DFT results

When unstrained TiN (cubic, Fm-3m) is measured, the shear modulus is 192 GPa and the Young's modulus is 370 GPa. Calculations on TiN [Fm-3m, no. 225] (using the ZrN cell parameters) with DFT (r2SCAN) yield a near-Fermi-level density of states (DOS, window half-width ≈ 0.2 eV) of 0.591 states/eV per atom, an average electron speed at the Fermi level of 5.442 10⁵ m/s, a shear modulus (VRH average) of 82.87 GPa, an E_Hill of 188.5 GPa, a C11 of 139.9 GPa and a C12 of 60.10 GPa.
With DFT (PBE), we obtain for PtCo3Si4 [Amm2, no. 38] (sheared by +3.38% between the [100] and [001] axes) a near-Fermi-level density of states (DOS, window half-width ≈ 0.2 eV) of 0.571 states/eV per atom, a near-EF spin polarization of -30.60 % and a maximum site-projected spin moment of 0.430 μ_B.
With DFT (PBE), we obtain for Zn2As3I [C2/c] (on the lattice of Hg2As3I) a hole effective mass (harmonic mean over directions) of 0.535 mₑ.
With GW (G₀W₀@PBEsol), we obtain for rhombohedral MoS2 a computed bandgap of 1.33 eV.
Calculations on InAl4AsSb4 [R3m] with DFT (r2SCAN) (remark: doubtful: it includes the strain energy of another functional's geometry) yield a heat of formation of -0.28 eV/atom.
Calculations on ReSSe [P-6m2] with DFT (PBEsol) yield a near-Fermi-level density of states (DOS, window half-width ≈ 0.2 eV) of 0.825 states/eV per atom.
In the lab, unstrained ZnSnO3 (R3c) shows a band gap of 3.4 eV. Calculations on ZnSnO3 [R3c] (+3% biaxial strain in the (0001) plane, other dimensions held) with HSE06@PBE yield a computed bandgap of 2.21 eV.
Calculations on ordered Ge0.75Si0.25 [P3m1, no. 156] with GFN1-xTB (tight binding) yield a volume of 23.7 Å³ per atom.
Experiment gives SiC (P63mc) a Young's modulus of 440 GPa (mixed 4H and 6H, ceramic, 1 wt% C added, 0.22 wt% O in powder, mainly 6H), a C11 of 502 GPa (hexagonal (4H, 6H), single crystal, one value given for both 4H and 6H), a C12 of 95 GPa (hexagonal (4H, 6H), single crystal, one value given for both 4H and 6H), a C13 of 52 GPa (4H, 300 K) and a C33 of 553 GPa (4H, 300 K). Experiment gives SiC (hexagonal (α), P63mc) a shear modulus of 168.3 GPa (293 K). With PET-OMAD-S (machine-learned potential), we obtain for 4H-SiC (initially P63mc) a shear modulus (VRH average) of 177.1 GPa, an E_Hill of 415.9 GPa, a C11 of 473.3 GPa, a C12 of 112.4 GPa, a C13 of 53.45 GPa and a C33 of 530.5 GPa.
With r2SCAN+D3(BJ), we obtain for ordered W0.5Mo0.5SSe [Pm, no. 6] (biaxial ε∥ = +1.5%, (001) plane) a longest center-to-vertex distance in the W coordination polyhedron of 2.535 Å and an out-of-plane strain ε⊥ for the (001) orientation of -0.815 %.
Calculations on Si3CO8 [C2, no. 5] (biaxial ε∥ = +1.5%, (001) plane) with PBE0@PBE yield a computed minimum direct energy gap of 8.558 eV.
Experiment gives MgO (Fm-3m) a volume of 9.35 Å³/atom (300 K, diffraction). With SevenNet-0 (machine-learned potential), we obtain for periclase (MgO) a volume of 9.6 Å³ per atom.
Calculations on ZrMoC2 [P4/mmm, no. 123] (using the TaMoC2 cell parameters) with DFT (r2SCAN) yield a C13 of 155.1 GPa, a C33 of 771.0 GPa, a C44 of 183.0 GPa, a polycrystalline Poisson's ratio ν (Hill average) of 0.251, a longitudinal acoustic velocity (polycrystalline average) of 9.052 km/s and a speed of sound (shear waves, polycrystal) of 5.221 km/s.
Calculations on ordered W0.5Mo0.5S0.75Te1.25 [Pm, no. 6] with PET-MAD-S 1.6+D3(BJ) (machine-learned potential) (remark: without LO-TO splitting) yield a highest-frequency Γ mode without LO–TO splitting of 376 1/cm.
In the lab, Ag (Fm-3m) shows a bulk modulus of 103.6 GPa. With EAM (force field), we obtain for fcc Ag a compression modulus of 104 GPa.
With DFT (PBEsol), we obtain for Na2Mg2CTe [Pmm2, no. 25] a lattice parameter a of 4.163 Å, a lattice parameter b of 4.719 Å, a c of 7.329 Å, a density of 2.701 g/cc and a nearest-neighbor distance averaged over all atoms of 2.505 Å.
With RPBE, we obtain for ordered Sc0.6In0.4N [I4/mmm, no. 139] an effective mass of electrons of 0.29 mₑ.
With HSE06@PBE, we obtain for MgSnO2 [P4mm, no. 99] (under an applied pressure of 6 GPa) a computed bandgap of 2.16 eV.
Calculations on ordered ScSbSe0.5Te2.5 [Cm, no. 8] with DFT (PBEsol) yield a computed minimum direct energy gap of 0.593 eV.
With DFT (r2SCAN), we obtain for Ru2GaBi [P2_1, no. 4] a minimum distance from Ga to its nearest neighbors of 2.518 Å and a longest center-to-vertex distance in the Ga coordination polyhedron of 3.267 Å.
Calculations on fluorite HfO2 with DFT (LDA) yield an effective mass of electrons of 0.78 mₑ.
Calculations on MnCl2 [C2/m, no. 12] (biaxial ε∥ = -3%, (001) plane) with DFT (r2SCAN) yield a magnetic moment per atom of 0.00 μ_B/atom.
With rev-vdW-DF2, we obtain for CdSn3Zn2O6 [P4mm, no. 99] a heat of formation of -1.18 eV/atom.
Calculations on Ba2ZrTaO6 [P4/mmm, no. 123] with SevenNet-0 (machine-learned potential) (remark: without LO-TO splitting) yield a highest-frequency Γ mode without LO–TO splitting of 563 1/cm.